Hf3NbO8 [Amm2]; r2SCAN meta-GGA (remark: doubtful: a missing or small moment may come from starting with too little spin, or none); calculated Eg: 0.0 eV
MnFe2Si [Fm-3m], -1% uniaxial strain along [111]; GGA-PBEsol; a: 5.510 Å; mass density: 7.733 g cm⁻³; average distance from each atom to its closest neighbor: 2.365 Å; minimum first-shell distance around Si: 2.363 Å; maximum distance from Si to its first-shell neighbors: 2.393 Å; average transverse strain: 0.213 % [expt.: unstrained MnFe2Si (L21, Fm-3m): a = 5.663 Å (298 K)]
MoReTe4 [P-6m2]; rev-vdW-DF2; a: 3.592 Å; c-axis length: 13.71 Å; mass density: 8.593 g cm⁻³; average distance from each atom to its closest neighbor: 2.718 Å
Sc2GeSiO7 [Cm]; GGA-PBEsol; mass density: 3.820 g cm⁻³; average distance from each atom to its closest neighbor: 1.763 Å; length of lattice vector b: 8.649 Å; c-axis length: 4.850 Å; interaxial angle β in the conventional cell: 102.0 °; mean bond length between the Sc site and its 6 nearest neighbours: 2.118 Å
hcp aluminum [P63/mmc]; GGA-PBEsol; average volume per atom: 16 Å³/atom [expt.: Al (Fm-3m): volume 16.41 Å³/atom (diffraction)]
cubic strontium titanate [Pm-3m], ε_biax = -2.4% in the (110) plane; GGA-PBE; mass density: 5.146 g cm⁻³; average distance from each atom to its closest neighbor: 2.098 Å; minimum first-shell distance around Sr: 2.720 Å; maximum distance from Sr to its first-shell neighbors: 2.829 Å; lattice strain perpendicular to the (110) planes: 1.525 % [expt.: unstrained SrTiO3 (cubic perovskite, Pm-3m): density 5.14 g/cm³]
zirconium tetrachloride (ZrCl4) [P2/c], under an applied pressure of 1.5 GPa; PBE+D2; average volume per atom: 26 Å³/atom [expt.: ZrCl4 (P2/c) at ambient pressure: volume 27.82 Å³/atom (diffraction)]
CsSr2AsCl2 [P-6m2], shear strain of +2.25% between the [0001] and [1-100] directions; GGA-PBEsol; lowest zone-center optical phonon frequency (negative if imaginary): 32.85 cm^-1